{"formula": "HfWCTi", "sg": "R3m", "xc": "PBEsol", "density [g/cm³]": 11.84, "average nearest-neighbor distance ⟨dNN⟩ [angstrom]": 2.346, "cell length a [angstrom]": 3.044, "c-axis length [angstrom]": 22.13, "Ti-site bond length averaged over the 6 nearest neighbours [angstrom]": 2.980}
{"formula": "WNbO5", "sg": "I4mm", "case": "at a pressure of 6 GPa", "xc": "rVV10", "average DOS within approximately ±0.2 eV of the Fermi level [states/eV per atom]": 0.281}
{"formula": "Al2CuRu", "sg": "P4/mmm", "case": "under biaxial strain of -3% in the (100) plane", "xc": "LDA", "average volume per atom [Å³/atom]": 12.4}
{"formula": "ordered AlSe0.5S0.5", "sg": "P-6m2", "case": "with the lattice vectors of Ga2SeS", "xc": "GW (G0W0@PBEsol)", "computed smallest direct gap [eV]": 3.075}
{"formula": "cubic ZrBaO3", "xc": "PBEsol", "bulk modulus [GPa]": 163}
{"formula": "Ta3WVC5", "sg": "Imm2", "case": "+2% biaxial strain in the (001) plane", "xc": "MACE-MPA-0 (machine-learned potential)", "strain energy Es [meV/atom]": 15.90, "average of the two in-plane principal stresses (tension taken as positive) [GPa]": 11.62}
{"formula": "MoCrTaC3", "sg": "P3m1", "case": "under biaxial strain of +1% in the (0001) plane", "xc": "MACE-MPA-0 (machine-learned potential)", "strain energy Es [meV/atom]": 3.316, "average of the two in-plane principal stresses (tension taken as positive) [GPa]": 5.218}
{"formula": "B1 NbC", "expt.": "C44 150 GPa (rock salt, single crystal)", "xc": "PBEsol", "C44 [GPa]": 170.8}
{"formula": "AlGaInAs3", "sg": "Cm", "case": "uniaxial [001] strain of +0.5%", "xc": "PBEsol", "average volume per atom [Å³/atom]": 24.5}
{"formula": "RuKO4", "sg": "I4_1/a", "xc": "AM05", "remark": "doubtful", "average DOS within approximately ±0.4 eV of the Fermi level [states/eV per atom]": 0.566, "spin polarization near the Fermi level [%]": 49.87}
{"formula": "ZnPb2F6", "sg": "I4/mmm", "case": "at a pressure of 5 GPa", "xc": "rVV10", "computed smallest direct gap [eV]": 4.214}
{"formula": "TlRbYb2S2Se2", "sg": "R3m", "xc": "PET-OMat-S (machine-learned potential)", "average volume per atom [Å³/atom]": 27.8}
{"formula": "GeTiO3", "sg": "Pm-3m", "xc": "WC", "shear modulus (VRH average) [GPa]": 88.66, "Young's modulus E in the Hill approximation [GPa]": 231.4, "C11 [GPa]": 344.2, "C12 [GPa]": 124.6, "C44 [GPa]": 76.82}
{"formula": "Ag2S", "sg": "Cmcm", "case": "started as P21/c", "expt.": "Ag2S (rhombic, P21/c): formation enthalpy -32 kJ/mol (298 K)", "xc": "PBEsol", "remark": "doubtful: it relaxed to a cell whose proportions differ from the given one's by over 8%", "formation energy from the elements [eV per atom]": -0.04}
{"formula": "PbSrF4", "sg": "R-3m", "case": "under biaxial strain of +1% in the (0001) plane", "xc": "PBE", "relative change in the (0001) interplanar spacing [%]": -1.006}
{"formula": "AlYN2", "sg": "R-3m", "xc": "PBEsol", "bulk modulus [GPa]": 196}
{"formula": "FeB-type HfSi", "case": "[010]–[100] shear strain: +1.5%", "xc": "PBEsol", "average DOS within approximately ±0.2 eV of the Fermi level [states/eV per atom]": 0.217}
{"formula": "ordered Zr0.5Ti0.5TaSi", "sg": "Amm2", "xc": "PBE", "remark": "doubtful: it includes the strain energy of another functional's geometry", "formation energy from the elements [eV per atom]": -0.23}
{"formula": "Bi4Sn", "sg": "I4/mmm", "xc": "PBE+D3", "formation energy from the elements [eV per atom]": 0.14}
{"formula": "Mg2BaPAs", "sg": "P4mm", "xc": "HSE06", "computed energy band gap [eV]": 1.79}
{"formula": "TiMnO3-I", "expt.": "a = 5.155, c = 14.18 Å (pyrophanite, ilmenite type, 298 K, X-ray diffraction), density 4.54 g/cm³ (298 K)", "xc": "PBEsol", "cell length a [angstrom]": 5.089, "c-axis length [angstrom]": 14.14, "density [g/cm³]": 4.739, "average nearest-neighbor distance ⟨dNN⟩ [angstrom]": 1.925, "shortest Mn–X distance (X in the first shell) [angstrom]": 2.065, "longest Mn–X distance (X = first-shell neighbor) [angstrom]": 2.213}
{"formula": "Al2Ru", "sg": "I4/mmm", "case": "+1% biaxial strain in (001), no Poisson relaxation", "xc": "optB88-vdW", "remark": "without LO-TO splitting", "highest-frequency Γ mode without LO–TO splitting [cm⁻¹]": 433}
{"formula": "SrHg", "sg": "Pm-3m", "xc": "r2SCAN", "average DOS within approximately ±0.2 eV of the Fermi level [states/eV per atom]": 0.621, "average band velocity magnitude at EF [10⁵ m/s]": 6.761}
{"formula": "LiNa2S3", "sg": "Amm2", "xc": "RPBE", "harmonic average of the effective mass of holes over crystal directions [mₑ]": 0.915}
{"formula": "MgLa2O4", "sg": "I4/mmm", "case": "+0.8% uniaxial strain along [110]", "xc": "r²SCAN+rVV10", "computed energy band gap [eV]": 2.88}
{"formula": "Cr3Si-type V3Ge", "case": "uniaxial [001] strain of -0.75%", "expt.": "unstrained V3Ge (Pm-3n): volume 13.61 Å³/atom (diffraction)", "xc": "PET-OMat-S (machine-learned potential)", "average volume per atom [Å³/atom]": 13.5}
{"formula": "SnGa2CdO6", "sg": "P-3m1", "xc": "HSE03", "computed smallest direct gap [eV]": 0.300}
{"formula": "NbAlO4", "sg": "P-4m2", "xc": "PW91", "average volume per atom [Å³/atom]": 10.1}
{"formula": "CdCl2", "case": "two-dimensional structure", "xc": "PBE", "EA [eV]": 4.13}
{"formula": "Ni3CoHf2Si4", "sg": "C222", "xc": "PBEsol", "average volume per atom [Å³/atom]": 13.2}
{"formula": "NbTiGeSi3", "sg": "C2", "xc": "SevenNet-0 (machine-learned potential)", "formation energy from the elements [eV per atom]": -0.53}
{"formula": "TiMo3Ge8", "sg": "Pm", "case": "-1% uniaxial strain along [100]", "xc": "PET-OMAD-S (machine-learned potential)", "average volume per atom [Å³/atom]": 15.5}